Calculated properties

compound, symmetry, case, method, remark, result, experiment
NaSnAlF6, "P1, triclinic", -, PET-MAD-S 1.6+D3(BJ) (machine-learned potential), doubtful: it relaxed to a cell whose proportions differ from the given one's by over 8%, volume 12.9 A^3/atom, -
ordered TlI0.25Cl0.75, "Cm, monoclinic", -, rVV10, -, volume 33.1 A^3/atom, -
CaCl2, Fm-3m, -, r2SCAN meta-GGA, -, maximum zone-centre vibrational frequency of the computational cell 232.6 cm^-1, -
SnSeS, P2/m, -, DFT-LDA, without LO-TO splitting, highest phonon wavenumber at q = 0 (without LO–TO splitting) 306 cm^-1, -
BaMoF6, "R-3, rhombohedral", -, TASK, -, mean density of states in a window of roughly ±0.2 eV centred on EF 1.018 states/eV per atom; spin polarization near EF 100 %; highest spin moment of any atom 1.859 Bohr magnetons, -
AgInTe2, I-42d, -, HSE06 hybrid DFT, -, calculated band-gap energy 0.96 eV, band gap 0.96 eV
Au3Ag, "Cmmm, orthorhombic", -, PBEsol+D3(BJ), -, mean density of states in a window of roughly ±0.4 eV centred on EF 0.301 states/eV per atom, -
γ′-TiCo3, -, "(111)-plane biaxial strain: -3.6%, cell clamped out of plane", DFT-LDA, -, "mean density of states in a window of roughly ±0.2 eV centred on EF 1.174 states/eV per atom; average electron speed at the Fermi level 2.687 10⁵ m/s; highest spin moment of any atom 0.000 Bohr magnetons; energy relative to the unstrained structure 62.94 meV per atom; average in-plane normal stress (+ tensile, − compressive) -28.95 GPa", -
InCu3S2, "C2/m, monoclinic", -, PET-OMat-S (machine-learned potential), -, lowest optical phonon frequency at Γ (imaginary shown as negative) 26.65 cm^-1, -
Lu4C3, I-43d, on the lattice of Sc4C3, r2SCAN meta-GGA, -, lowest optical phonon frequency at Γ (imaginary shown as negative) 88.79 cm^-1, -
HfRuFeSi, Imm2, -, HSE06 hybrid DFT, -, calculated band-gap energy 1.55 eV, -
Cd2Zn2STe3, "P3m1, trigonal", -, DFT (PBEsol), -, volume 28.7 A^3/atom, -
Hf2TiRh3, "P4/mmm, tetragonal", -, PET-OMat-S (machine-learned potential), without LO-TO splitting, highest phonon wavenumber at q = 0 (without LO–TO splitting) 223 cm^-1, -
Cu2SiS3, "Imm2, orthorhombic", -, HSE06 hybrid DFT, -, electron effective mass m* 0.41 m_0, -
Na2Ga2SSe3, "R3m, rhombohedral", -, rVV10, -, mean density of states in a window of roughly ±0.2 eV centred on EF 0.986 states/eV per atom, -
kesterite Cu2ZnSnSe4, I-4, -1% uniaxial strain along [001], DFT (PBEsol), -, "energy relative to the unstrained structure 0.302 meV per atom; σ (uniaxial, tension positive) -0.430 GPa", -
211 MAX phase Zr2AlC, -, -, TM, -, heat of formation -0.73 eV per atom, -
NaZr2SbTe2, "R-3m, rhombohedral", -, DFT (PBEsol), -, lowest optical phonon frequency at Γ (imaginary shown as negative) 75.54 cm^-1, -
CaCl4, "P-1, triclinic", -, DFT (PBEsol), -, low-frequency dielectric constant 10.3, -
Zn2La2CuAgP4, "Cm, monoclinic", -, r²SCAN+rVV10, -, calculated band-gap energy 0.33 eV, -
InAl2P3, Immm, -, GFN1-xTB (tight binding), -, volume 18.4 A^3/atom, -
Al2GaB2P5, "Cm, monoclinic", -, DFT (PBEsol), without LO-TO splitting, highest phonon wavenumber at q = 0 (without LO–TO splitting) 686 cm^-1, -
vacancy-ordered double perovskite Cs2TeBr6, Fm-3m, -, r2SCAN meta-GGA, -, lattice parameter along the a axis 11.06 Å; mass density 4.284 g/cm3; ⟨dNN⟩ 2.986 Å, a = 10.888 Å (diffraction)
InPS4, "I-4, tetragonal", +0.5% strain applied along the [001] axis, TM, -, volume 23.6 A^3/atom, unstrained InPS4 (I-4): volume 23.87 Å³/atom (diffraction)
TiNi4Cu, "F-43m, cubic", -, HISS, -, calculated band-gap energy 0.00 eV, -
AgAu2Cu2, "C2/m, monoclinic", -, PET-OMAD-S (machine-learned potential), -, bulk modulus K 147 GPa, -
HfAgZn2, "F-43m, cubic", -, HSE12, -, bulk modulus K 111 GPa, -
Fr2AsOF5, "I4mm, tetragonal", -, HSE06 hybrid DFT, -, calculated band-gap energy 5.15 eV, -
NiPd3Si8, "Pm-3m, cubic", -, SevenNet-0 (machine-learned potential), -, lowest optical phonon frequency at Γ (imaginary shown as negative) -31.87 cm^-1, -
HfV4Mo3, "P4/mmm, tetragonal", -, r2SCAN meta-GGA, -, mean density of states in a window of roughly ±0.2 eV centred on EF 1.166 states/eV per atom, -
ScNbO4, Cmc21, -, PET-MAD-S 1.6 (machine-learned potential), -, volume 12.6 A^3/atom, -
AgAu4Sn, "F-43m, cubic", -, optB86b-vdW, -, volume 19.7 A^3/atom, -